| Formula | Space group | Case | experiment | Functional | Remark | V/N [A^3/atom] |
|---|---|---|---|---|---|---|
| Zn5Cu | P4/mmm | - | - | TM | - | 13.3 |
| monoclinic Mg₄CdZnS₆ | P2/m | - | - | SevenNet-l3i5 (machine-learned potential) | - | 18.3 |
| TiAg3 | P4/nmm | - | - | r²SCAN | - | 17.2 |
| trigonal Ru₂Pt₇ | P-31m | - | - | rMS-RPBEl | - | 14.6 |
| rhombohedral Sn₅Ge₂Si₃ | R3m | - | - | LDA | - | 27.3 |
| tetragonal SrMnAs | P4/nmm | pressure: 4.5 GPa | - | HSE06 | doubtful: it relaxed to a cell whose proportions differ from the given one's by over 8% | 22.3 |
| monoclinic AgCu₄NiAl₂ | Pm | - | - | r²SCAN | - | 12.6 |
| tetragonal Sc₂MnNi | P4/mmm | - | - | HSE06 | doubtful | 18.4 |
| PbCd2SSe2 | Imm2 | - | - | HSE06 | - | 31.1 |
| tetragonal Sr₂Co₂O₅ | P4/mmm | - | Sr2Co2O5 (Ima2): volume = 13.36 Å³/atom (diffraction) | PBEsol | doubtful | 11.8 |
| tetragonal TlAlPo₂ | I4/mcm | biaxially strained by +4.5% in the (001) plane | - | HSE06 | - | 36.1 |
| gamma-molybdenum monocarbide | - | biaxially strained by +0.75% in the (0001) plane | - | LDA | - | 10.1 |
| monoclinic K₂PdMg₂Cl₈ | C2/m | - | - | PET-OMat-S (machine-learned potential) | - | 26.9 |
| Hf2Pt2S3Se5 | P3m1 | at 4 GPa | - | rev-vdW-DF2 | - | 20.4 |
| orthorhombic Cd₃MnS₃Se | Amm2 | - | - | PBEsol | - | 24.6 |
| trigonal Ni₂CoCuIn₂ | P3m1 | biaxially strained by +3% in the (0001) plane | - | SevenNet-l3i5 (machine-learned potential) | - | 14.7 |
| tetragonal Cu₂InGaS₄ | I-42m | pressure: 1.5 GPa | - | HSE06 | - | 19.8 |
| triclinic SrAg₂GeS₂Se₂ | P1 | - | - | PBEsol | - | 23.2 |
| monoclinic BaLaFeSnO₆ | Pc | ferromagnetically ordered | - | PBEsol | - | 13.1 |
| BaSrCrSnO6 | F-43m | - | - | PBEsol | - | 12.5 |
| monoclinic Rb₄BeAsP | Cm | - | - | PBEsol | - | 36.1 |
| tetragonal La-327 | I4/mmm | - | La3Ni2O7 (Cmcm): volume = 12.56 Å³/atom (diffraction) | MACE-MPA-0 (machine-learned potential) | - | 12.7 |
| orthorhombic Nb₅Ag₃ | Cmm2 | - | - | PBEsol | - | 17.2 |
| monoclinic ZrTi₂Se₆ | C2/m | biaxially strained by +1% in the (001) plane | - | r²SCAN+D3(BJ) | - | 24.0 |
| ScB12 | Fm-3m | at 6 GPa | ScB12 (Fm-3m) at ambient pressure: volume = 7.80 Å³/atom (diffraction) | r²SCAN | - | 7.6 |
| trigonal Sn₅S₇ | P-3m1 | - | - | rev-vdW-DF2 | - | 23.4 |
| Tl6WO12 | R-3 | - | - | PET-OMat-S (machine-learned potential) | - | 14.3 |
| D023 MnPd₃ | - | biaxially strained by -1% in the (100) plane | unstrained MnPd3 (I4/mmm): volume = 14.83 Å³/atom (diffraction) | CHGNet 0.3.0 (machine-learned potential) | - | 15.1 |
| monoclinic Ga₇AlN₈ | Cm | pressure: 8 GPa | - | PBEsol | - | 10.8 |
| trigonal LiGeBiSe₃ | P3m1 | - | - | PBEsol | - | 23.0 |
| tetragonal LuOBiS₂ | P4/nmm | - | - | r²SCAN+D3(BJ) | - | 20.7 |
| cubic MgHg₃Te₄ | P-43m | - | - | r²SCAN | - | 35.1 |